Computed values

Compound	Symmetry	Case	Functional	Volume [Å³/atom]	measured
cubic ordered Na0.75Rb0.25F	Pm-3m	-	DFT-PBE	16.7	-
trigonal AuCuSnBi	P3m1	-	SevenNet-l3i5 (machine-learned potential)	22.8	-
orthorhombic ScPb2NbO6	Pmm2	under uniaxial strain of +1.6% in the [010] direction	DFT-r2SCAN	14.0	-
L10 NiFe	P4/mmm	at 5 GPa	PET-OMat-S (machine-learned potential)	10.9	NiFe (P4/mmm) at ambient pressure: volume = 11.49 Å³/atom (diffraction)
rhombohedral MgLa2WO6	R-3	-	DFT-PBE	12.7	-
Nb (columbium)	-	-	rev-vdW-DF2	18.0	volume = 18.07 Å³/atom (diffraction)
K2Br3	R-3c	at 6 GPa	DFT-r2SCAN	27.5	-
monoclinic SnPb3Se2Te2	Pm	-	rev-vdW-DF2	31.9	-
AuScZn2	Fm-3m	-	PET-MAD-S 1.6 (machine-learned potential)	16.1	-
monoclinic ordered In0.5Ga0.5AlO3	Cm	-	MACE-MPA-0 (machine-learned potential)	11.1	-
rhombohedral ordered Mg0.5Cd0.5WO3	R3	-	DFT-PBE	11.8	-
hexagonal Ti2MoAlC2	P63mc	-1% (11-20) biaxial strain	DFT-r2SCAN	12.2	-
orthorhombic ordered Ba0.5Sr0.5HfO3	Amm2	-	DFT-PBEsol	14.0	-
orthorhombic K2Au2I3F3	Fmm2	-	SevenNet-0 (machine-learned potential)	34.8	-
8H-carborundum	P63mc	-	PET-OMat-S (machine-learned potential)	10.5	volume = 10.34 Å³/atom (8-layer polytype, diffraction)
orthorhombic FeNiB2	Amm2	under uniaxial strain of +1.5% in the [100] direction	PET-OMat-S (machine-learned potential)	8.0	-
monoclinic Gd2Fe17B2	C2/m	-	PBE+U	12.9	-
orthorhombic TlFeSi2O6	C222	-	PBE+U	15.9	-
orthorhombic ordered Zr0.25Ti0.75O2	C222	-1.2% (100) biaxial strain	GFN1-xTB (tight binding)	10.7	-
trigonal CuGaS2 (copper thiogallate)	P3m1	-	PET-OMAD-S (machine-learned potential)	18.5	CuGaS2 (I-42d): volume = 18.72 Å³/atom (diffraction)
rhombohedral Pt2Cd3Sn	R3m	-	optB88-vdW	22.8	-
cubic BaFeO3	Pm-3m	without spin polarization	BLYP	12.5	BaFeO3 (R3m): volume = 13.08 Å³/atom (293 K, diffraction)
orthorhombic ZrTi2VSi4	Pmm2	under 16 GPa	DFT-PBE	13.7	-
NiPtAg2Cu4	P4/mmm	-	PET-OMAD-S (machine-learned potential)	13.0	-